{"compound": "BeGeN2", "space_group": "Pna21", "method": "r2SCAN+SOC", "electronic band gap at the r2SCAN+SOC level [eV]": 4.14, "experiment": "BeGeN2 (Pmc21): band gap = 4.9 eV (powder, diffuse reflectance)"}
{"compound": "Sr3CaBr6Cl2", "space_group": "C2/m", "method": "r2SCAN+SOC", "electronic band gap at the r2SCAN+SOC level [eV]": 5.20}
{"compound": "HT-clinoenstatite MgSiO3", "method": "r2SCAN+SOC", "electronic band gap at the r2SCAN+SOC level [eV]": 5.49, "experiment": "MgSiO3 (enstatite, Pbca): band gap = 8.8 eV (300 K, normal-incidence specular reflectance)"}
{"compound": "K2MgF4", "space_group": "I4/mmm", "method": "r2SCAN+SOC", "electronic band gap at the r2SCAN+SOC level [eV]": 7.50}
{"compound": "PbGa2Sb2O7", "space_group": "R32", "method": "r2SCAN+SOC", "electronic band gap at the r2SCAN+SOC level [eV]": 2.98}
{"compound": "SrLaAsO", "space_group": "Pmc21", "method": "r2SCAN+SOC", "electronic band gap at the r2SCAN+SOC level [eV]": 0.68}
{"compound": "Cu2HfBr6", "space_group": "R-3", "method": "r2SCAN+SOC", "electronic band gap at the r2SCAN+SOC level [eV]": 1.73}
{"compound": "Rb2YbMgAs2", "space_group": "P-4m2", "method": "r2SCAN+SOC", "electronic band gap at the r2SCAN+SOC level [eV]": 0.07}
{"compound": "pyromorphite (Pb5(PO4)3Cl)", "method": "r2SCAN+SOC", "electronic band gap at the r2SCAN+SOC level [eV]": 3.41}
{"compound": "InCl2F", "space_group": "Immm", "method": "r2SCAN+SOC", "electronic band gap at the r2SCAN+SOC level [eV]": 4.01}
{"compound": "Ba2CaTeO6", "space_group": "Fm-3m", "method": "r2SCAN+SOC", "electronic band gap at the r2SCAN+SOC level [eV]": 4.18}
{"compound": "V2WO8", "space_group": "Cm", "method": "r2SCAN+SOC", "electronic band gap at the r2SCAN+SOC level [eV]": 1.61}